- PtNiK6H2S4O12Cl4 (Cm, #8): DFT-r2SCAN atomic volume 18 Å³/atom
- USbO5 (C2/c, #15): r²SCAN+U atomic volume 14 Å³/atom
- Pb3Zr8C7 (P-6m2, #187): DFT-r2SCAN atomic volume 16 Å³/atom
- Pb3Zr6C4 (R3m, #160): DFT-r2SCAN atomic volume 18 Å³/atom
- Ga5SbAs4 (Cmc21, #36): DFT-r2SCAN atomic volume 24 Å³/atom
- Hf5Sc3N8 (R-3m, #166): DFT-r2SCAN atomic volume 11 Å³/atom
- CsZnP (P63/mmc): DFT-r2SCAN atomic volume 28 Å³/atom
- Be2BPN4 (Pmn21, #31): r²SCAN+rVV10 atomic volume 7 Å³/atom
- Cu2SiS3 (Cmc21, #36): r²SCAN+rVV10 atomic volume 17 Å³/atom
- Mg2SrN2 (P63/mmc, #194): DFT-HSE06 atomic volume 14 Å³/atom
- YSbSe2 (R-3m): r²SCAN+rVV10 atomic volume 28 Å³/atom
- MoCr2O6 (P321, #150): r²SCAN+U atomic volume 10 Å³/atom
- ReSrO4 (I41/a, #88): DFT-r2SCAN atomic volume 15 Å³/atom
- Ga23BeRu8 (C2/m, #12): DFT-r2SCAN atomic volume 17 Å³/atom
- PbSr6GeO2 (R32, #155): DFT-r2SCAN atomic volume 27 Å³/atom
- Ca2HfP2Se (P-3m1): rev-vdW-DF2 atomic volume 22 Å³/atom
- In2SeS2 (I41md, #109): HSEsol atomic volume 30 Å³/atom
- Bi2Sc3Hf4N6 (P-3m1): DFT-r2SCAN atomic volume 15 Å³/atom
- TaAgO3 (C2/m, #12): DFT-HSE06 atomic volume 15 Å³/atom [experimental value: TaAgO3 (R3c): volume = 12.10 Å³/atom (diffraction)]
- GaMn2B2 (Cmmm, #65): DFT-r2SCAN atomic volume 10 Å³/atom
- Cs2CuInBi2 (Ibam): r²SCAN+rVV10 atomic volume 36 Å³/atom
- BiSbTe3 (P2/m, #10): optB86b-vdW atomic volume 34 Å³/atom
- majindeite (Mo3Mg2O8): r²SCAN+U atomic volume 11 Å³/atom [experimental value: volume = 10.93 Å³/atom (293 K, diffraction)]
- TiHfO4 (Pca21, #29): DFT-r2SCAN atomic volume 11 Å³/atom